Simulation summary

cubic Hf3N4 (I-43d) / DD-r2SCANH+SOC / calculated E_g: 1.8 eV; vs expt.: band gap = 2.05 eV (soft X-ray absorption and emission spectroscopy)
Sc3SbO3 (C2/m) / SevenNet-l3i5 (machine-learned potential) / minimum optical phonon frequency ω_min at the Γ point (imaginary modes negative): 38.82 cm⁻¹
Mn2Zr2CGe2 (I4/mmm) / HSE06 / net magnetization: 0.9 μ_B/atom
iron aluminum boride (Fe2AlB2) (Cmmm), +2.4% axial strain in the [100] direction / r²SCAN / density of states N(E) averaged over approximately E_F ± 0.2 eV: 0.154 states/eV per atom / spin polarization ratio near the Fermi energy: 53.57 % / max. atomic spin moment m_s: 1.606 μB / E_strained − E_unstrained: 6.347 meV atom⁻¹ / σ (uniaxial, tension positive): 9.282 GPa; vs expt.: unstrained Fe2AlB2 (orthorhombic Fe2AlB2 type, Cmmm): ordered moment = 1 μB (powder, for Fe, magnetometry)
1T-NbSe2 (P-3m1), -1.2% uniaxial strain along [11-20] / GFN1-xTB (tight binding) / density of states N(E) averaged over approximately E_F ± 0.2 eV: 1.197 states/eV per atom / Fermi velocity averaged over the Fermi surface: 2.105 10⁵ m/s / E_strained − E_unstrained: 0.252 meV atom⁻¹ / σ (uniaxial, tension positive): -0.544 GPa
nickel hafnium silicide (Ni2HfSi) (Pmma) / LAK / density of states N(E) averaged over approximately E_F ± 0.2 eV: 0.481 states/eV per atom
nickel vanadium oxide (NiV2O6) (Cmmm) / HSE06 / net magnetization: 0.2 μ_B/atom
Cu4Sb6N12O (I-43m) / MACE-MPA-0 (machine-learned potential) / mean atomic volume: 16 Å^3/atom
γ-TiAl (P4/mmm), +1% uniaxial strain along [001] / TPSS / density of states N(E) averaged over approximately E_F ± 0.2 eV: 0.890 states/eV per atom / Fermi velocity averaged over the Fermi surface: 3.747 10⁵ m/s
LiVPtCd intermetallic (F-43m) / r²SCAN / hole effective mass m_h* harmonically averaged over directions: 0.253 mₑ / VRH shear modulus G: 45.58 GPa / Young's modulus (Voigt–Reuss–Hill average): 123.3 GPa / C11: 173.1 GPa / C12: 122.4 GPa
Rh2CoBi (I4/mmm), spins up-up-down / LDA / density of states N(E) averaged over approximately E_F ± 0.4 eV: 1.109 states/eV per atom / spin polarization ratio near the Fermi energy: -13.09 % / max. atomic spin moment m_s: 1.497 μB / ΔE with respect to the parallel-spin start: 57.12 meV per Co atom
V6C3O (R3) / r²SCAN / density of states N(E) averaged over approximately E_F ± 0.2 eV: 0.488 states/eV per atom
ZnIn4P4Te (R3m) / SevenNet-0 (machine-learned potential) (remark: without LO-TO splitting) / highest-frequency Γ mode without LO–TO splitting: 328 cm⁻¹
Co2NiCu2 intermetallic (R-3m) / SevenNet-0 (machine-learned potential) / minimum optical phonon frequency ω_min at the Γ point (imaginary modes negative): 48.82 cm⁻¹
ordered MgSn0.5Si0.5As2 (I-4), +1% biaxial strain parallel to (100) / r²SCAN / hole effective mass m_h* harmonically averaged over directions: 0.266 mₑ / median energy of optical transitions: 4.137 eV / E_strained − E_unstrained: 1.267 meV atom⁻¹ / mean in-plane stress (negative in compression): 0.803 GPa
ZnCu7 intermetallic (Fm-3m) / r²SCAN / formation enthalpy: 0.0 eV atom⁻¹
RbCaRhF6 (F-43m) / r²SCAN / formation enthalpy: -2.8 eV atom⁻¹
Fe2ZrGa2 intermetallic (I4/mmm) / PBEsol / D_calc: 7.628 g cm⁻³ / average nearest-neighbor distance ⟨d_NN⟩: 2.499 Å / unit cell dimension a: 3.666 Å / average distance from the Ga site to its 5 nearest neighbors: 2.411 Å
MnS2 (P-3m1), +2.4% biaxial strain in the (0001) plane / rev-vdW-DF2 / unit cell dimension a: 3.398 Å / unit cell dimension c: 5.229 Å / D_calc: 3.782 g cm⁻³ / average nearest-neighbor distance ⟨d_NN⟩: 2.341 Å / shortest S–neighbor distance in the first coordination shell: 2.341 Å / longest S–neighbour distance in the first coordination sphere: 2.341 Å; vs expt.: unstrained MnS2 (hauerite (pyrite type), Pa-3): density = 3.463 g/cm³ (natural mineral, specific gravity)
C14H20MnN2O10 (P-1) / PBEsol+SOC / max. atomic spin moment m_s: 4.513 μB / max. abs. orbital moment on a single atom: 0.000 μB
Cs2CuCl3Br (I4mm) / PBEsol / density of states N(E) averaged over approximately E_F ± 0.2 eV: 0.479 states/eV per atom
Y4PtAl3 intermetallic (Pmm2), -4.5% biaxial strain parallel to (010) / PBEsol / density of states N(E) averaged over approximately E_F ± 0.2 eV: 0.864 states/eV per atom / E_strained − E_unstrained: 39.15 meV atom⁻¹ / mean in-plane stress (negative in compression): -6.330 GPa
Ti5Co3 intermetallic (P4/mmm), under 6 GPa / LDA / density of states N(E) averaged over approximately E_F ± 0.2 eV: 0.986 states/eV per atom
PtAg3 intermetallic (I4/mmm), in the PtZn3 lattice / HSE06 / density of states N(E) averaged over approximately E_F ± 0.2 eV: 0.221 states/eV per atom / Fermi velocity averaged over the Fermi surface: 11.75 10⁵ m/s / VRH shear modulus G: 62.63 GPa / Young's modulus (Voigt–Reuss–Hill average): 175.4 GPa / C11: 343.9 GPa / C12: 321.2 GPa